{"compound": "Li16Sb2N8O", "space_group": "R-3", "system": "at 6 GPa", "method": "GGA-PBE", "unit cell dimension a [Å]": 5.884, "c-axis length [Å]": 24.98, "density ρ [g/cm^3]": 3.210, "mean NN distance [Å]": 1.976, "shortest Sb–neighbor distance in the first coordination shell [Å]": 2.010, "first-shell Sb bond distance (max.) [Å]": 2.012}
{"compound": "Ga2In4PAs5", "space_group": "C2", "system": "biaxially strained by -0.75% in the (001) plane", "method": "SevenNet-0 (machine-learned potential)", "cell volume per atom [Å3/atom]": 27}
{"compound": "beryllium (Be)", "space_group": "P42/mnm", "measured": "Be (P63/mmc): volume 8.11 Å³/atom (diffraction)", "method": "GGA-PBE", "cell volume per atom [Å3/atom]": 8}
{"compound": "ruthenium diselenide (RuSe2)", "space_group": "P-3m1", "measured": "RuSe2 (pyrite, Pa-3): density 8.25 g/cm³", "method": "PBE+D3(BJ)", "density ρ [g/cm^3]": 7.642, "mean NN distance [Å]": 2.481, "unit cell dimension a [Å]": 3.532, "c-axis length [Å]": 5.208, "shortest interatomic distance involving Ru [Å]": 2.481}